## Al5GaP6 (space group Cm)
revPBE results
remark: doubtful
CBM effective mass: 0.35 m₀

## ReS4Sn (space group P-6m2), uniaxial [1-100] strain of -1.5%
PBE+D3(BJ) results
strain averaged over the two transverse directions: 0.522 %

## C4Cr4Nd (space group P42/nmc)
DFT-PBE results
formation energy: 0.2 eV per atom

## Co3Cs4F12Mn (space group C2/m)
PBE+U results
largest on-site spin moment: 4.670 μB

## O4TaTi (space group P-4m2)
DFT-PBEsol results
magnetic moment: 0.1 Bohr magnetons per atom

## CdPbSSe (space group R3m)
DFT-PBEsol results
computed electronic band gap: 1.2 eV

## dimagnesium titanate (space group P-3m1), using the Mg2SiO4 cell parameters
rigid-ion Morse (force field) results
remark: without LO-TO splitting
top zone-centre optical mode: 927 cm^-1
experimental value: unstrained Mg2TiO4 (alloy, Fd-3m): highest zone-centre phonon 728 cm⁻¹ (Raman spectroscopy)

## lanthanum aluminium oxide (space group Imma)
DFT-PBEsol results
remark: doubtful
hole effective mass (harmonic mean over directions): 1.543 m₀

## B2 AlSc
DFT-PBE results
electronic density of states near the Fermi level (within about 0.2 eV): 0.404 states/eV per atom
Fermi-surface average of vF: 4.513 10⁵ m/s

## Mo2S3Se (space group P3m1), pressurized to 1.5 GPa
r2SCAN+D3(BJ) results
lattice constant a: 3.187 Å
lattice parameter c: 12.24 Å
crystal density: 5.660 g/cm³
mean NN distance: 2.417 Å
⟨d⟩ from the Mo site to its 6 NNs: 2.427 Å

## MgCd2ZnS4 (space group Pm), +2.4% biaxial strain in the (001) plane, other dimensions held
PET-OMat-S (machine-learned potential) results
energy difference ΔE with respect to the unstrained lattice: 10.61 meV/atom
half-trace of the in-plane stress tensor (compression negative): 2.809 GPa

## HfS2Se2Ta (space group P-6m2)
rev-vdW-DF2 results
V/N: 22 Å3/atom

## Ca2Cr2SiO7 (space group P-421m)
PBE+U results
largest on-site spin moment: 2.830 μB

## Ag6Se5Te (space group P3m1), uniaxial [0001] strain of -1.5%
PET-OMat-S (machine-learned potential) results
V/N: 27 Å3/atom

## PtSi2Ta (space group P4/mmm)
AM05 results
formation energy: -0.5 eV per atom

## AlIn3O6 (space group R3)
SevenNet-l3i5 (machine-learned potential) results
lowest ω_opt(Γ) (< 0 if imaginary): 129.6 cm^-1